First-principles data

1. orthorhombic Sc$_4$InBiN$_2$ (space group Amm2): DFT-r2SCAN volume 17 Å³/atom
2. MoPt2 (space group Immm): MEAM (force field) volume 15 Å³/atom [lab value: volume = 14.77 Å³/atom (diffraction)]
3. monoclinic Y$_3$In$_3$SeS$_5$ (space group Cm): DFT-PBEsol volume 25 Å³/atom
4. ZrNbVGe6 (space group P2): HSE12s volume 16 Å³/atom
5. tetragonal Ti$_6$O$_2$N (space group P4$_2$/mnm): MACE-MPA-0 (machine-learned potential) volume 12 Å³/atom
6. monoclinic W$_2$Mo$_2$S$_2$Te$_5$Se (space group Cm): rev-vdW-DF2 volume 23 Å³/atom
7. monoclinic MgHg$_2$Se$_3$ (space group Cm): DFT-PBEsol volume 28 Å³/atom
8. Ba3In2As2P2 (space group Cm): DFT-r2SCAN volume 31 Å³/atom
9. orthorhombic Ru$_4$Co$_3$Au$_2$ (space group Fmm2): MACE-MPA-0 (machine-learned potential) (remark: not the ground state) volume 14 Å³/atom
10. Ti2PbN (space group R-3m): r2SCAN+rVV10 volume 15 Å³/atom
11. tetragonal Zr$_6$Ru$_2$LiZn$_3$ (space group I4mm): PET-OMAD-S (machine-learned potential) volume 18 Å³/atom
12. tetragonal Sr$_3$Cd$_4$La (space group P4/mmm): DFT-PBEsol volume 31 Å³/atom